Simulation summary

| formula | symmetry | method | result | lab value |
|---|---|---|---|---|
| Sr3Co2RhO9 | Cm | r2SCAN+U | calculated energy gap 0.33 eV | - |
| trigonal Gd₂GeBr₂ | P3̄m1 | r2SCAN+rVV10 | volume per atom 29.5 Å³/atom | - |
| rhombohedral Ba₂NiTeO₆ | R3̄m | PBE | maximum local moment m_max 1.46 μ_B; magnetisation μ_0M 0.00 T; energy of the lowest non-ferromagnetic order relative to the ferromagnetic state -50 meV per magnetic atom | - |
| cubic LuPtSn | F4̄3m | r2SCAN | shear modulus of elasticity 40 GPa; E 106 GPa | - |
| orthorhombic vanadium(III) oxychloride (VOCl) | Pmmn | r2SCAN | density 3.34 g/cm³; energy relative to competing phases -12 meV atom⁻¹; E_coh per atom 5.16 eV per atom | density 3.44 g/cm³ (FeOCl type, 293 K, pycnometry) |
| Pb2CdF6 | Immm | HSE06 | calculated energy gap 5.19 eV | - |
| PbHgF4 | I4/mcm | r2SCAN | density 8.44 g/cm³; energy relative to competing phases 0 meV atom⁻¹; E_coh per atom 3.22 eV per atom | - |
| tetragonal Ti₂FeNi | P4/mmm | r2SCAN | E_form -0.29 eV per atom | Ti2FeNi (alloy, Pm-3m): formation enthalpy -136.8 kJ/mol (300 K, solution calorimetry in liquid Al) |